Computed values

C1 In2 (space group P6₃/mmc) / HSE06 (remark: without LO-TO splitting) / highest Γ-point phonon frequency 481 cm^-1
B2 IrAl / revTPSS / volume per atom 13.4 Å³ per atom
caesium niobate (space group R3m) / r²SCAN / volume per atom 15.4 Å³ per atom [experimental value: CsNbO3 (P21/c): volume 18.67 Å³/atom (diffraction)]
Mg5CdO6 (space group P2/m) / HSE06+BSE / binding energy of the lowest Q = 0 exciton 0.504 eV / index of refraction n at a wavelength of 589 nm accounting for electron-hole attraction 1.855
In2 Pt3 W1 (space group P4/mmm) / LDA / DOS within ~0.2 eV of E_F 0.589 states/eV per atom
SrMn2Sb2 (space group P-3m1) / PBEsol+DMFT (remark: not the ground state) / max. long-lived d moment (PM state) 3.676 μ_B / maximum instantaneous local moment of a d shell 3.797 μ_B
aluminium niobate (space group Pnc2) / r²SCAN / min. optical phonon freq. at Γ (imag. as negative) 147.8 cm^-1 / mean high-frequency relative permittivity 4.678 / long-wavelength refractive index n_∞ averaged over polarisation directions 2.163
Co1 Si1 Ta4 (space group I422), uniaxial strain ∥ [110]: -1.6% / PET-OMat-S (machine-learned potential) / E_strain 3.148 meV per atom / uniaxial tensile stress (negative in compression) -3.966 GPa